RuIr2O7 (Immm); r²SCAN+rVV10; E$_f$: -0.89 eV/atom
Cu3TeS (Im-3); r²SCAN; mean atomic volume: 17.8 Å³/atom
orthorhombic Ge1 In2 N4 Zn1 (No. 31); r²SCAN; E$_f$: -0.20 eV/atom
monoclinic Li$_2$Si$_2$O$_5$·10H$_2$O (No. 5); HSE; calculated E$_{gap}$: 6.89 eV
Ti2MoN4 (Cmcm); r²SCAN; mass density: 5.59 g/cc; cohesive energy: 6.20 eV/atom; electronic density of states at the Fermi level N(E$_F$): 0.01 per eV per atom
Co3Ni4Pt (Amm2); r²SCAN; E$_f$: -0.02 eV/atom
hexagonal Fe1 Mo2 Ru2 Si1 (No. 187); r²SCAN; net magnetization: 0.00 μ_B/atom
monoclinic Ag4 Ca3 Si3 (No. 8); r²SCAN; mean atomic volume: 20.3 Å³/atom
monoclinic Au2 O1 Se4 Zr1 (No. 11); r²SCAN+rVV10; calculated smallest valence-to-conduction band separation at the same k-point: 1.11 eV
triclinic Ga1 La1 Mg2 O5 (No. 2); r²SCAN; mass density: 5.27 g/cc; E$_{hull}$ (compound itself excluded from the hull): 59 meV per atom; cohesive energy: 5.62 eV/atom
hexagonal Fe1 O9 Rh1 Zn6 (No. 194); r²SCAN+U; net magnetization: 0.00 μ_B/atom
Cu3MoO6 (Ia-3); r²SCAN; mass density: 5.91 g/cc; E$_{hull}$ (compound itself excluded from the hull): 99 meV per atom; cohesive energy: 4.63 eV/atom
orthorhombic Ni2 O5 Sc2 (No. 55); r²SCAN+U; E$_f$: -2.66 eV/atom
monoclinic Fe3 Mn2 O24 Sr4 Y4 Zr3(010) surface (No. 9); r²SCAN; surface energy per unit area: 1.13 J/m^2
Zn2SnAs2Po (P3m1); r²SCAN+rVV10; bulk modulus B$_0$: 55 GPa
rhombohedral I5 Y1 Yb1 (No. 160); r²SCAN+rVV10; E$_f$: -1.42 eV/atom
ZnV3O6 (Pc); r²SCAN+U; max. atomic moment: 1.48 μ_B; saturation magnetic polarisation J$_s$: 0.57 T; min(E$_{non}$-FM) − E$_{FM}$: 3 meV per magnetic atom
rhombohedral Cs4 Hg1 S2 (No. 166); r²SCAN+rVV10; net magnetization: 0.00 μ_B/atom
orthorhombic Mg2 Ni1 P2 (No. 71); r²SCAN+rVV10; mean atomic volume: 16.4 Å³/atom
monoclinic Br1 F2 Hg1 (No. 14), start: r²SCAN; derived from DFT (r²SCAN); E$_g$ (r2SCAN starting point of G0W0): 1.00 eV
tetragonal Fe20 Lu2 Ta5 V3 (No. 119); r²SCAN; E$_{hull}$ (compound itself excluded from the hull): 63 meV per atom; electronic density of states at the Fermi level N(E$_F$): 0.87 per eV per atom
rhombohedral O3 Rb1 Sb1 (No. 148); r²SCAN; bulk modulus B$_0$: 69 GPa
2H-WS2 (P63/mmc); DD-r²SCANH with spin-orbit coupling; minimum direct energy gap less the fundamental gap with the dielectric-dependent hybrid DD-r²SCANH: 0.56 eV
tetragonal Cd1 O2 Zr2(102) surface (No. 139); r²SCAN; electron work function: 3.88 eV
monoclinic Cr2 Cu5 Ga3 (No. 11); r²SCAN; max. atomic moment: 3.24 μ_B; saturation magnetic polarisation J$_s$: 0.00 T; absolute spin polarisation at the Fermi level: 2 %; min(E$_{non}$-FM) − E$_{FM}$: -232 meV per magnetic atom
CaScCF (P4/mmm); r²SCAN; E$_f$: -1.71 eV/atom
monoclinic Cu3 Li1 O6 Ti2 (No. 12); r²SCAN; E$_f$: -2.16 eV/atom
hexagonal C2 Mo2 Ta1 (No. 194); r²SCAN; E$_f$: -0.08 eV/atom
orthorhombic Ca1 O4 Ti2 (No. 62); r²SCAN+U; mean atomic volume: 11.1 Å³/atom [lab value: Ca1 O4 Ti2 (Cmcm): volume 10.87 Å³/atom (diffraction)]
Bi2PdHfO6 (P1); r²SCAN+rVV10; mean atomic volume: 14.7 Å³/atom
LiBiPo2 (R-3m); r²SCAN+rVV10; shear modulus G: 19 GPa; Young's modulus: 47 GPa
alpha-manganese dioxide; r²SCAN+U; calculated E$_{gap}$: 1.87 eV [lab value: band gap 1.3 eV (α)]